Simulation summary

At the LDA level, InGa2 (I4/mmm) (+3% uniaxial strain along [100]) shows a computed band gap of 0.0 eV.
At the TM level, Bi8Se3 (R-3m) shows a computed band gap of 0.0 eV.
According to r2SCAN+rVV10, tetragonal PrMo2Si2C (P4/mmm) (-0.75% (001) biaxial strain) (remark: 4f levels left out) has a computed band gap of 0.0 eV.
At the HSE06 level, tetragonal YSb2O4Cl (P4/mmm) shows a computed band gap of 1.6 eV.
According to HSE06, BaNb2O6 (Pmma) (+0.8% biaxial strain in the (010) plane) has a computed band gap of 3.2 eV. Measurements on unstrained BaNb2O6 (C2221) find a band gap of 3.77 eV (powder, diffuse reflectance).
According to LDA (VWN), VPd5Si (P4/mmm) (on the lattice of TiPd5Si) has a computed band gap of 0.0 eV.
According to HSE03, monoclinic PbGe2Br6 (C2/m) (remark: doubtful: the cells may differ in a second way, such as a distortion that only some of them made, so their differences needn't come from the stated change) has a computed band gap of 3.8 eV.
At the TPSS level, tetragonal PdGa6 (P4/mmm) shows a computed band gap of 0.0 eV.
At the sX-LDA level, triclinic Li2BeSiTe4 (P1) (ε_biax = +4.5% in the (001) plane, all other strains zero) shows a computed band gap of 1.0 eV.
At the r2SCAN+D4 level, rhombohedral InGa3Al3As7 (R3m) (-2.25% (0001) biaxial strain) shows a computed band gap of 1.0 eV.
According to HSE06, tetragonal BaLaMn2S5 (P4/mmm) (-1.5% (001) biaxial strain) has a computed band gap of 0.0 eV.
According to v2-sregTM, MgTa2S4 (Imm2) (at 16 GPa) has a computed band gap of 0.2 eV.
According to PBE0, rhombohedral B5AlN4P2 (R3) has a computed band gap of 4.0 eV.
According to HSE06, orthorhombic La2Cu2O5 (Pbam) (+1.2% (001) biaxial strain) has a computed band gap of 0.0 eV.
According to LDA, cubic spinel ZnGa2O4 (+0.8% uniaxial deformation along [001]) has a computed band gap of 2.6 eV.
According to LDA, trigonal ThCu2Sb2 (P-3m1) has a computed band gap of 0.0 eV.
According to HSEsol+SOC, orthorhombic Cs2ZnSi (Cmcm) (ε_biax = -3% in the (001) plane, all other strains zero) has a computed band gap of 0.9 eV.
According to rSCAN, tetragonal Cs2ScI5 (P4/mmm) has a computed band gap of 2.2 eV.
According to B1WC, cubic Cs2NaCrF6 (Fm-3m) has a computed band gap of 5.0 eV.
At the r2SCAN+D3(BJ)-ATM level, monoclinic C11H7N (P21) shows a computed band gap of 2.8 eV.
At the HSE06 level, trigonal PbMgZn2Te4 (P3m1) shows a computed band gap of 1.6 eV.
According to HSE06, orthorhombic ordered ZrIn0.5Al0.25Ga0.25 (Cmmm) (-1% (001) biaxial strain) has a computed band gap of 0.0 eV.
According to r2SCAN, orthorhombic ordered Ge0.6Si0.4 (Imma) has a computed band gap of 0.7 eV. Measurements on Ge0.6Si0.4 (alloy, amorphous) find an optical gap of 1.41 eV (film, hydrogenated alloy).
At the HSE06 level, monoclinic ordered CaS0.8Se0.2 (C2/m) shows a computed band gap of 3.3 eV.
According to HISS, beta-ZrSi (Cmcm) (+1.5% uniaxial deformation along [100]) has a computed band gap of 0.0 eV. Experimentally, unstrained ZrSi (B27, Pnma) has a band gap of 0 eV (metallic, no gap).
At the PBEsol level, hexagonal YPd2In3 (P6/mmm) shows a computed band gap of 0.0 eV.
According to r2SCAN+D3(BJ), monoclinic AgAuGa2O4 (C2) has a computed band gap of 0.9 eV.
According to PBEsol+SOC, a 2D slab of K2O (in the Tl2O lattice) (remark: doubtful: so small a gap may close between the k-points) has a computed band gap of 0.1 eV.
According to N12, orthorhombic Ru5Ir (Cmmm) has a computed band gap of 0.0 eV.
At the PBEsol level, trigonal InAl5As3P3 (P3m1) (pressure: 3 GPa) shows a computed band gap of 0.4 eV.
According to HSE06, tetragonal BaLi2O2 (I41/amd) has a computed band gap of 4.2 eV.
At the HSE06+D3(BJ) level, triclinic C12H24N2S2 (P-1) (pressure: 4.5 GPa) shows a computed band gap of 2.8 eV.